[DFT (r2SCAN)] NbNi5 (F-43m), at 4 GPa: unit-cell edge length a = 6.493 angstrom, crystal density = 9.374 g/cm^3, average nearest-neighbor distance = 2.420 angstrom, d_min(Nb–first shell) = 2.693 angstrom, d_max from Nb to its first coordination shell = 2.812 angstrom, relative change in volume ΔV/V0 = -1.631 %
[MS-PBEl] Cd3Ir2Ag (P4/mmm): formation enthalpy = 0.27 eV/atom
[DFT (r2SCAN)] VTaNbC3 (P-3m1): formation enthalpy = -0.64 eV/atom
[hybrid DFT (HSE06)] MoTi5N6 (P4/mmm), keeping the ZrTi5N6 lattice: electronic density of states near the Fermi level (within about 0.4 eV) = 0.396 states/eV per atom
[hybrid DFT (HSE06)] BaIn2Sb (P4mm): bulk elastic modulus = 30 GPa
[DFT-PBEsol] Cd5ZnSeS3Te2 (Cm), (010) plane strained biaxially by -3%, remaining dimensions unchanged (remark: without LO-TO splitting): maximum zone-center phonon frequency (no LO-TO splitting) = 321 cm^-1
[hybrid DFT (HSE06)] LaYTl2S4 (P2/m), (001) plane strained biaxially by +1.6%: theoretical bandgap energy = 2.31 eV
[PET-OMAD-S (machine-learned potential)] B2 AlIr (Pm-3m): volume = 13.4 A^3/atom
[DFT-PBEsol] SnTiS2Se2 (C2): formation enthalpy = -0.59 eV/atom
[hybrid DFT (HSE06)] KY2NbO6 (C2/m): theoretical bandgap energy = 5.35 eV
[DFT-PBEsol] BaRh2Sn (R-3m), +0.75% [0001] uniaxial strain: theoretical bandgap energy = 0.00 eV
[HISS] wurtzite InAs (P63mc), +1% uniaxial strain along [11-20]: theoretical bandgap energy = 0.82 eV; vs experiment: InAs (wurtzite, P63mc): band gap = 0.48 eV (nanostructure, 10 K, polarized photocurrent spectroscopy)
[DFT-PBEsol] ScMn2Si2 (I4/mmm), on the lattice of ErMn2Si2: electronic density of states near the Fermi level (within about 0.2 eV) = 0.601 states/eV per atom, near-EF spin polarization = -12.06 %, largest atomic spin magnetic moment = 1.782 μ_B
[hybrid DFT (HSE06)] Ga4BAs5 (I-4m2): theoretical Eg (direct) = 1.213 eV
[DFT-PBEsol] Ba2NiCu (Amm2), keeping the Ba2PtCu lattice: average nearest-neighbor distance = 2.749 angstrom, mean distance d_avg of the 2 nearest atoms from the Ni site = 2.454 angstrom
[PET-OMat-S (machine-learned potential)] Sc8In (I4/mmm): formation enthalpy = -0.09 eV/atom
[hybrid DFT (HSE06)] ordered In0.8Ga0.2P0.8Sb0.2 (Imm2), at 4.5 GPa: volume = 24.7 A^3/atom
[DFT-PBEsol] ordered Mg0.5Zn0.5O (P-4m2), (001) plane strained biaxially by -2%: lowest Γ-point phonon frequency excluding acoustic modes (imaginary reported as negative) = 102.3 cm^-1, directionally averaged lattice thermal conductivity κL at 300 K = 32.51 W/m·K, lattice thermal conductivity κ⊥ (normal to c) at 300 K = 37.53 W/m·K, lattice thermal conductivity κL along c at 300 K = 22.48 W/m·K, average lattice thermal conductivity of the isotopically pure crystal at 300 K = 34.79 W/m·K
[DFT (r2SCAN)] ordered CdS0.25Se0.75 (Pm), (001) plane strained biaxially by +1.6%, remaining dimensions unchanged: lowest Γ-point phonon frequency excluding acoustic modes (imaginary reported as negative) = 37.68 cm^-1
[GW (G0W0@PBE)] zinc blende AlAs, at 6 GPa: theoretical bandgap energy = 1.93 eV; vs experiment: AlAs (F-43m) at ambient pressure: band gap = 2.17 eV (300 K)
[r2SCAN+rVV10] Ca3Cu2Zn2P4 (P-3m1), -4.5% [0001] uniaxial strain: strain energy = 13.22 meV per atom, σ (uniaxial, tension positive) = -5.098 GPa
[HSE06+D3(BJ)] ordered InSbTe1.5S0.5Se (Pm) (remark: doubtful: the cell and its end members may not have kept one structure): ΔE_mix vs. P21/m InSbS2Se and P21/m InSbTe2Se = 30.48 meV per atom
[DFT-PBEsol] zinc blende BeO, (001) plane strained biaxially by -1.5%: strain energy = 3.803 meV per atom, half-trace of the in-plane stress tensor (compression negative) = -5.728 GPa
[WC] Y2NbVO8 (I-4) (remark: doubtful: it includes the strain energy of another functional's geometry): ΔE_mix vs. I41/a YNbO4 and I41/a YVO4 = 7.102 meV per atom
[DFT (LDA)] ScY2AlO6 (C2/m): volume = 10.9 A^3/atom
[DFT-PBEsol] ordered In0.6Ga0.4P0.4Sb0.6 (C2), (010) plane strained biaxially by +0.8%: volume = 28.4 A^3/atom
[rVV10] AsPO2F6 (P-1), at 4 GPa: volume = 11.4 A^3/atom
[DFT (r2SCAN)] Sr3VO4 (P2/c): volume = 15.0 A^3/atom
[hybrid DFT (HSE06)] cubic NbC, (110) plane strained biaxially by -1%: theoretical bandgap energy = 0.00 eV; vs experiment: unstrained NbC (NaCl type, Fm-3m): band gap = 0 eV (a metal, no gap)
[HSE06+D3(BJ)] InS (R3m), keeping the InSe lattice: theoretical bandgap energy = 1.29 eV; vs experiment: unstrained InS (Pnnm): band gap = 1.9 eV (single crystal, 300 K, optical measurements)
[DFT-PBEsol] BaPdGaSi2 (I4mm): c33 = 132.1 GPa, c44 = 51.56 GPa, orientationally averaged unscreened plasma frequency = 4.264 eV, free-carrier plasma energy in the ab plane = 4.216 eV, free-carrier plasma energy in the c direction = 4.358 eV, product of resistivity and electron mean free path, averaged over directions = 19.64 10⁻¹⁶ Ω m²
[DFT-PBEsol] Ti2GaN (R3m) (remark: without LO-TO splitting): maximum zone-center phonon frequency (no LO-TO splitting) = 616 cm^-1